r²SCAN+U run on MgMnO₃ (space group Pnma) finished: largest site-resolved magnetic moment = 2.55 μB, volume magnetization μ0M = 0.00 T, energy change from FM to the most stable non-FM ordering = -6 meV per magnetic atom [measured: MgMnO3 (R-3): ordered moment = 2.527 μB (for Mn, 3 K, powder neutron diffraction)]
r2SCAN meta-GGA run on CrTiO₃ (space group R3c) finished: largest site-resolved magnetic moment = 2.20 μB, volume magnetization μ0M = 0.47 T, abs(P(EF)) = 100 %, energy change from FM to the most stable non-FM ordering = 67.4 meV per magnetic atom
r2SCAN meta-GGA run on YScMg₂ (space group R3̄m) (remark: the magnetic order is undecided) finished: largest site-resolved magnetic moment = 0.23 μB, volume magnetization μ0M = 0.00 T, abs(P(EF)) = 0.00 %, energy change from FM to the most stable non-FM ordering = -1 meV per magnetic atom
r2SCAN meta-GGA run on Ti₃Mn₄Co₅Ge₄ (space group R3m) finished: largest site-resolved magnetic moment = 3.20 μB, volume magnetization μ0M = 0.30 T, abs(P(EF)) = 100 %, energy change from FM to the most stable non-FM ordering = 24 meV per magnetic atom